First-principles data

Compound; Space group; Case; measured; Method; Remark; Result
beryllium tungsten chloride BeWCl5; C2/m, No. 12; -; -; r²SCAN+U+rVV10; -; formation enthalpy -1.26 eV/atom
NaBO2; P21; -; NaBO2 (R-3c): volume 11.08 Å³/atom (diffraction); r²SCAN+rVV10; -; volume per atom 10.1 A^3/atom
neptunium nickel boride Np3Ni20B6; Fm-3m, No. 225; -; -; r2SCAN meta-GGA; -; volume per atom 10.7 A^3/atom
lithium silicide LiSi; I4_1/amd, No. 141; -; LiSi (I41/a): formation enthalpy -36.61 kJ/mol (powder, 298 K); r2SCAN meta-GGA; -; formation enthalpy -0.13 eV/atom
cobalt aluminum silicide CoAlSi; P4/nmm, No. 129; -; -; r2SCAN meta-GGA; -; "theoretical density 4.77 g cm⁻³; decomposition energy (negative if stable) 33 meV atom⁻¹; atomization energy per atom 4.73 eV/atom; density of states at the Fermi energy 0.30 per eV per atom"
technetium phosphide TcP4; Pbca, No. 61; -; -; r2SCAN meta-GGA; -; net magnetization 0.00 Bohr magnetons per atom
BaSbCl; Pnma, No. 62; -; -; DFT (PBE); -; formation enthalpy -1.61 eV/atom
sodium iridium platinum phosphide NaIrPtP2; P3_121, No. 152; -; -; DFT (PBE); -; formation enthalpy -0.55 eV/atom
Ba2SnBr3Cl3; P2_12_12_1, No. 19; -; -; HSEsol; -; "calculated direct gap Eg^dir 4.44 eV; theoretical density 4.61 g cm⁻³; decomposition energy (negative if stable) 19 meV atom⁻¹"
hafnium nickel silicide HfNiSi; Pnma, No. 62; -; -; r2SCAN meta-GGA; -; net magnetization 0.00 Bohr magnetons per atom
ZrBr; R3m; -; ZrBr (R-3m): volume 24.86 Å³/atom (diffraction); DFT (PBE); -; volume per atom 27.9 A^3/atom
Cu2SiO4; I4_1/amd, No. 141; -; -; r2SCAN meta-GGA; -; calculated direct gap Eg^dir 1.67 eV
sodium chromium fluoride Na2CrF4; P2_1/c, No. 14; -; -; r²SCAN+U; -; theoretical density 3.27 g cm⁻³
Rb2Ac2SeS3; Pm; gap: G0W0, wavelength: 589, thickness: 500; -; r²SCAN+rVV10; -; calculated Kane parameter Ep for the transition across the lowest direct bandgap 0.34 eV
potassium telluride K3Te7; C2/m, No. 12; -; -; r2SCAN meta-GGA; -; net magnetization 0.00 Bohr magnetons per atom
perovskite LaVO3; Pnma, No. 62; -; -; r²SCAN+U; -; formation enthalpy -3.27 eV/atom
ruthenium boride RuB; I4_1md, No. 109; -; RuB (P-6m2): bulk modulus 261 GPa (powder); r2SCAN meta-GGA; -; bulk modulus 325 GPa
ordered Sr0.5Ca0.5ZnGa; P-3m1, No. 164; nonmagnetic calculation; -; r2SCAN meta-GGA; -; formation enthalpy -0.46 eV/atom
EuF2; Pnma; -; -; r2SCAN meta-GGA; the magnetic order is undecided; net magnetization 2.33 Bohr magnetons per atom
Tl3VSe2S2; Fmm2, No. 42; -; -; HSE06 hybrid DFT; -; calculated band gap 2.05 eV
NiPtSi; P-62m; -; -; r2SCAN meta-GGA; -; bulk modulus 229 GPa
U4CN3; Pm-3m, No. 221; -; -; r2SCAN meta-GGA; -; "largest atomic magnetic moment 1.56 Bohr magnetons; saturation magnetic polarisation Js 0.00 T; absolute value of the spin polarization at EF 0.0 %; E(lowest non-FM order) − E(FM) -25 meV per magnetic atom"
potassium palladium fluoride K2PdF6; P-3m1, No. 164; -; -; r²SCANh; -; calculated band gap 3.85 eV
KBa2Ag6 intermetallic; P6/mmm, No. 191; -; -; r2SCAN meta-GGA; -; bulk modulus 29 GPa